Simulation summary

- Na₂BaBe₂F₈ (R3̄m): PBEsol volume 12.3 Å³/atom
- Zr₂RuGe₂ (P4/mbm), -1% uniaxial strain along [110]: r²SCAN volume 17.4 Å³/atom
- antiperovskite Ca3SnO (Pm-3m), at 2 GPa: optB88-vdW volume 21.6 Å³/atom; vs expt.: Ca3SnO (Pm-3m) at ambient pressure: volume 22.59 Å³/atom (diffraction)
- Sc₂Ru₃Co (R3̄m), +1% uniaxial strain along [0001]: PBEsol volume 15.2 Å³/atom
- C₁₈H₁₆O₄S₂ (P2₁/c), at 4 GPa: rVV10 (remark: doubtful: the cell isn't fully relaxed) volume 8.4 Å³/atom; vs expt.: C18H16O4S2 (P21/c) at ambient pressure: volume 10.39 Å³/atom (293 K, diffraction)
- PtPd₅As (P4/mmm): PBEsol volume 15.3 Å³/atom
- CdIn₂SiO₆ (R3): r²SCAN volume 11.2 Å³/atom
- FePtPdCu (I4̄m2): LDA volume 12.9 Å³/atom
- Cs₃TcO₄ (I4̄2m): HSE06 volume 24.8 Å³/atom
- Fr₄NaAg₃S₄ (C2/m), at 2 GPa: r²SCAN volume 32.3 Å³/atom
- BaPt₃Cu₂ (P6/mmm), +2.4% uniaxial strain along [0001]: LDA volume 17.3 Å³/atom
- CuAs₂O₄ (P4₂/mbc), +1.5% biaxial strain in the (110) plane: r2SCAN+D3(BJ) volume 14.8 Å³/atom; vs expt.: unstrained CuAs2O4 (P42/mbc): volume 14.65 Å³/atom (diffraction)
- Rh2CuAl4 (I4/mmm): r²SCAN volume 14.2 Å³/atom
- CuH (P63mc), -2.4% biaxial strain in the (0001) plane: LDA volume 7.3 Å³/atom; vs expt.: unstrained CuH (P63mc): volume 8.36 Å³/atom (diffraction)
- Ti₂VIr₂CoAl₂ (I4̄): PET-OMat-S (machine-learned potential) volume 14.1 Å³/atom
- D03 Cu₃Al, -0.75% biaxial strain in the (110) plane: r²SCAN volume 12.0 Å³/atom